Task: estimate the PET-OMat-S (machine-learned potential) result for AgCuMnSiTe4 [I-4].
Answer: volume 29.2 Å³/atom

As measured, CsI (CsCl structure, Pm-3m) has a longitudinal speed of sound of 2.212 km/s (polycrystal, derived from elastic constants and density, VRH average). As measured, CsI (CsCl type, Pm-3m) has a Poisson's ratio of 0.256 (300 K, Hill average of measured single-crystal constants, ultrasonic pulse) and a transverse speed of sound of 1.276 km/s (286 K, Hill average of single-crystal elastic constants, ultrasonic pulse). As measured, CsI (Pm-3m) has a Debye temperature of 127 K.
Q: What does r2SCAN give for CsI [Fm-3m]?
A: The Poisson's ratio νH in the Hill approximation is 0.303, the longitudinal wave speed cL in a polycrystal is 2.053 km/s, the shear sound speed (polycrystalline) is 1.091 km/s and the Debye temperature ΘD from the average sound velocity is 93.15 K.

Task: estimate the r2SCAN+D3(BJ)-ATM+SOC result for La2ZrTaGe2 [Immm].
Answer: volume 24.1 Å³/atom

Task: estimate the PET-MAD-S 1.6 (machine-learned potential) result for LaYSnSe [R3m].
Answer: volume 29.7 Å³/atom

In the lab, PbO2 (P42/mnm) shows a volume of 13.88 Å³/atom (diffraction).
Task: estimate the r2SCAN result for beta-PbO2.
Answer: volume 14.2 Å³/atom

Task: estimate the PBEsol result for Li2MgSnS4 [P2/m].
Answer: formation energy from the elements -1.08 eV atom⁻¹

Task: estimate the PBEsol result for RbLiGa2S4 [I-4].
Answer: GH 13.39 GPa, VRH Young's modulus 35.31 GPa, elastic modulus C11 66.34 GPa, elastic modulus C12 26.80 GPa and elastic modulus C13 25.05 GPa

Task: estimate the HSE03 result for CoAlSi [P21/m] (pressure: 6 GPa).
Answer: volume 12.8 Å³/atom